B2 CuZn was studied in DFT-PBE, where its volume per atom equals 13.1 A^3/atom. Experimentally, it has a volume of 12.77 Å³/atom (diffraction).